Simulation summary

compound & symmetry & case & theory & remark & result & experimental value \\
\hline
anatase hafnium oxide & - & - & DFT-r2SCAN & - & calculated bandgap energy 4.64 eV & HfO2 (phase not stated): band gap 6.0 eV (gate dielectric) \\
CoIrSi2 & P21 & - & MACE-MPA-0 (machine-learned potential) & - & V/N 12.1 Å³/atom & - \\
ordered GaP0.5Sb0.5 & P-4m2, #115 & on the lattice of In2PSb & DFT-PBE & doubtful & shear modulus (VRH average) 23.81 GPa; E_Hill 47.98 GPa; C11 49.85 GPa; C12 -2.52 GPa; C13 1.08 GPa; C33 47.19 GPa & - \\
Nb4AsP3 & Pmm2 & +1.5% uniaxial strain along [010] & DFT-PBEsol & - & distance from phosphorus to the furthest atom in its first coordination sphere 2.546 angstrom; average Poisson strain -0.495 % & - \\
Sn5O6 & P21/c & - & vdW-DF-cx & - & direction-averaged hole mass m_h (harmonic mean) 0.792 mₑ & - \\
V2HfCN2 & P3m1, #156 & - & SevenNet-l3i5 (machine-learned potential) & - & ΔE_f -1.04 eV/atom & - \\
zinc silicon nitride (ZnSiN2) & P3m1, #156 & +1% uniaxial strain along [0001] & DFT-PBE & - & V/N 10.9 Å³/atom & - \\
Cu2MgHfS4 (copper magnesium hafnium sulfide) & P-3m1, #164 & - & DFT-PBE & - & ΔE_f -0.77 eV/atom & - \\
magnesium antimonide (Mg3Sb2) & P-3m1, #164 & +0.5% biaxial strain in the (11-20) plane & DFT-PBEsol & - & V/N 26.0 Å³/atom & unstrained Mg3Sb2 (P-3m1): volume 26.18 Å³/atom (diffraction) \\
TaRuN2 & P3m1 & - & PET-MAD-S 1.6 (machine-learned potential) & - & lowest zone-centre optic mode frequency (negative when imaginary) 102.2 1/cm & - \\
BiRuFe2O6 (bismuth ruthenium iron oxide) & R3, #146 & - & DFT-PBE & - & V/N 11.8 Å³/atom & - \\
ordered Ta0.5Nb0.5Co2 & P-6m2, #187 & +1% biaxial strain in the (0001) plane & DFT-PBEsol & - & V/N 12.3 Å³/atom & - \\